Calculated properties

Within r²SCAN+rVV10 shifted to the HSE06 gap, Tl6BrCl5 [No. 12] is found to have a static refractive index n(0) of 2.11, an ε∞ of 4.47, a refractive index at a wavelength of 589 nm of 2.22, a zero-frequency electronic birefringence Δn(0) of 0.004, a birefringence at 589 nm of 0.003 and an Abbe number of 13.

Within r²SCAN shifted to the HSE06 gap, KMgCoH6 [No. 149] is found to have a static refractive index n(0) of 1.72, an ε∞ of 2.97, a refractive index at a wavelength of 589 nm of 1.76, a zero-frequency electronic birefringence Δn(0) of 0.052, a birefringence at 589 nm of 0.059 and an Abbe number of 32.

Li4HfGeO6 [No. 5] was studied in r²SCAN shifted to the HSE06 gap, where its static refractive index n(0) equals 1.84, its ε∞ equals 3.38, its refractive index at a wavelength of 589 nm equals 1.86, its zero-frequency electronic birefringence Δn(0) equals 0.061, its birefringence at 589 nm equals 0.066 and its Abbe number equals 51.

MnMoO4 [No. 82] was studied in r²SCAN+U+rVV10 shifted to the HSE06 gap, where its static refractive index n(0) equals 1.63, its ε∞ equals 2.66, its refractive index at a wavelength of 589 nm equals 1.67, its Abbe number equals 20, its direct absorption onset at α = 1 μm⁻¹ equals 4.46 eV and its calculated blueshift of the absorption onset from the bandgap equals 0.14 eV. Experimentally, MnMoO4 (C2/m) has a refractive index of 2.11 (mean index, strongly birefringent).

GeO2 [No. 12] was studied in r²SCAN shifted to the HSE06 gap, where its static refractive index n(0) equals 1.89, its ε∞ equals 3.56, its refractive index at a wavelength of 589 nm equals 1.91, its zero-frequency electronic birefringence Δn(0) equals 0.095, its birefringence at 589 nm equals 0.095 and its Abbe number equals 54. Measurements on GeO2 (P42/mnm) find an electronic permittivity of 4.4 (along c). Measurements on GeO2 (amorphous) find a refractive index of 1.608 (at 589 nm, 293 K). Measurements on GeO2 (hexagonal, P3121) find a size of the birefringence of 0.04.

C20H14Te2 [C2/c] was studied in r²SCAN+rVV10 shifted to the HSE06 gap, where its static refractive index n(0) equals 2.03, its ε∞ equals 4.13, its refractive index at a wavelength of 589 nm equals 2.14, its zero-frequency electronic birefringence Δn(0) equals 0.363, its birefringence at 589 nm equals 0.425 and its Abbe number equals 12.

Within r²SCAN shifted to the HSE06 gap, Rb3Ho2ErO6 [No. 12] is found to have a static refractive index n(0) of 1.83, an ε∞ of 3.33, a refractive index at a wavelength of 589 nm of 1.85, a zero-frequency electronic birefringence Δn(0) of 0.059, a birefringence at 589 nm of 0.063 and an Abbe number of 43.

KMoO(P2O7) [No. 14] was studied in r²SCAN+U shifted to the HSE06 gap, where its static refractive index n(0) equals 1.73, its ε∞ equals 2.99, its refractive index at a wavelength of 589 nm equals 1.76, its zero-frequency electronic birefringence Δn(0) equals 0.102, its birefringence at 589 nm equals 0.113 and its Abbe number equals 29.

Ba2TaMoO6 [No. 225] was studied in r²SCAN+U shifted to the HSE06 gap, where its static refractive index n(0) equals 2.33, its ε∞ equals 5.43, its refractive index at a wavelength of 589 nm equals 2.50, its direct absorption onset at α = 1 μm⁻¹ equals 2.94 eV, its calculated blueshift of the absorption onset from the bandgap equals 1.36 eV and its direct absorption onset at α = 10 μm⁻¹ equals 3.04 eV.

Li2CuF4 [No. 91] was studied in r²SCAN shifted to the HSE06 gap, where its static refractive index n(0) equals 1.43, its ε∞ equals 2.03, its refractive index at a wavelength of 589 nm equals 1.43, its zero-frequency electronic birefringence Δn(0) equals 0.050, its birefringence at 589 nm equals 0.053 and its Abbe number equals 83.

Within r²SCAN+U+rVV10 shifted to the HSE06 gap, CsYVCl6 [No. 149] is found to have a static refractive index n(0) of 1.65, an ε∞ of 2.72, a refractive index at a wavelength of 589 nm of 1.67, a zero-frequency electronic birefringence Δn(0) of 0.011, a birefringence at 589 nm of 0.014 and an Abbe number of 40.

Within r²SCAN+rVV10 shifted to the HSE06 gap, Na3AcNp2Te6 [No. 12] is found to have a static refractive index n(0) of 2.58, an ε∞ of 6.63, a refractive index at a wavelength of 589 nm of 3.10, a zero-frequency electronic birefringence Δn(0) of 0.255, a birefringence at 589 nm of 0.758 and a direct absorption onset at α = 1 μm⁻¹ of 1.96 eV.